DFT results

| compound | symmetry | system | method | remark | result | lab value |
|---|---|---|---|---|---|---|
| Ba2OsBiO6 | R-3 | +1.5% uniaxial strain along [1-100] | B3LYP | not the ground state | maximum local spin moment 1.686 μB; strain energy Es 0.998 meV/atom; σ (uniaxial, tension positive) 1.721 GPa | - |
| Sn2Ge5Si | P3m1 | - | optPBE-vdW | - | theoretical E_gap 0.00 eV | - |
| SrHgSn | P63mc | - | HSE06 | - | D(E) averaged from about 0.2 eV below to about 0.2 eV above EF 0.085 states/eV per atom | - |
| hcp Ti | - | +2.4% biaxial strain in the (10-10) plane | PET-MAD-S 1.6 (machine-learned potential) | - | cell volume per atom 17.9 A^3/atom | unstrained Ti (P63/mmc): volume = 17.64 Å³/atom (diffraction) |
| Ga3PSb2 | Pmm2 | - | PBEsol | - | minimum optical phonon frequency ω_min at the Γ point (imaginary modes negative) 44.80 cm^-1; isotropic average of the lattice thermal conductivity tensor at 300 K 13.21 W/(m·K); directionally averaged lattice thermal conductivity at 300 K without isotope scattering 13.44 W/(m·K) | - |
| Cu2CdSnSe2S2 | Fmm2 | - | PBEsol | - | Voigt–Reuss–Hill shear modulus 23.17 GPa; modulus of elasticity (Hill average) 62.45 GPa; highest zone-center phonon frequency of the computed cell 307.4 cm^-1; excess enthalpy over a mechanical mixture of I-42m Cu2CdSnSe4 and I-42m Cu2CdSnS4 5.257 meV/atom; Poisson's ratio (Voigt–Reuss–Hill average) 0.348; longitudinal sound speed in the polycrystalline material 4.285 km/s | - |
| Sr2Rh3Zn | R-3m | - | SG4 | - | cell volume per atom 18.7 A^3/atom | - |
| ordered MoGe0.5Si1.5 | C2 | - | MACE-MPA-0 (machine-learned potential) | - | formation energy per atom -0.35 eV/atom | - |
| La3AlC | Pm-3m | - | PET-OMat-S (machine-learned potential) | - | formation energy per atom -0.23 eV/atom | - |
| SrZnPtO4 | P2/m | - | r2SCAN | doubtful | hole effective mass (harmonic mean over directions) 1.128 mₑ | - |
| BaPdP2 | Cmcm | - | r2SCAN | - | D(E) averaged from about 0.2 eV below to about 0.2 eV above EF 0.335 states/eV per atom | - |
| In4S4TeSe | C2/m | - | PBEsol | - | cell volume per atom 25.7 A^3/atom | - |